Simulation summary

Calculations on Rh4Sn3Pb5 (space group P-43m) with PBEsol yield a volume of 22.8 Å³ per atom. With PBEsol, we obtain for HfCoGe (space group P4/nmm, #129) a volume of 15.0 Å³ per atom. Calculations on Ir$_6$Ge$_2$Si (space group P$\bar{6}$, #174) with SOGGA yield a volume of 14.3 Å³ per atom. With rMS-RPBEl, we obtain for TiRhAl6 (space group P4/mmm) a volume of 15.2 Å³ per atom. With r2SCAN, we obtain for Rh2PtCu3 (space group Amm2) a volume of 13.0 Å³ per atom. With PET-MAD-S 1.6 (machine-learned potential), we obtain for Ti$_5$NbC$_3$N$_3$ (space group P3m1, #156) a volume of 10.1 Å³ per atom. With HSE06, we obtain for In$_4$NSb$_3$ (space group Pmm2, #25) a volume of 28.9 Å³ per atom. With GAM, we obtain for Zr$_6$WPt (space group I4/mmm, #139) (-0.8% uniaxial strain along [110]) a volume of 21.1 Å³ per atom. With HSE06, we obtain for Sc$_8$Si$_5$C (space group I$\bar{4}$, #82) a volume of 18.6 Å³ per atom. Calculations on Mo$_2$PdIr$_5$ (space group Amm2, #38) with HSE06 yield a volume of 14.2 Å³ per atom. In the lab, BaZnSi (P63/mmc) shows a volume of 26.90 Å³/atom (diffraction). With TM, we obtain for BaZnSi (space group P6$_3$/mmc, #194) a volume of 26.0 Å³ per atom. With HSE06, we obtain for Pt3Cu2 (space group R-3m) (at 16 GPa) a volume of 13.2 Å³ per atom. With PBEsol, we obtain for ordered SnSe$_{0.5}$Te$_{0.5}$ (space group Pmmn, #59) a volume of 28.8 Å³ per atom. Calculations on cesium hexafluoronickelate(IV) (space group Fm$\bar{3}$m, #225) with PBEsol yield a volume of 19.2 Å³ per atom. Calculations on Y$_2$ScInN$_4$ (space group P4/mmm, #123) (-0.5% biaxial strain in the (001) plane) with r2SCAN yield a volume of 13.4 Å³ per atom. With SCAN, we obtain for In2Al3P5 (space group I-4m2) (at 1 GPa) a volume of 22.0 Å³ per atom.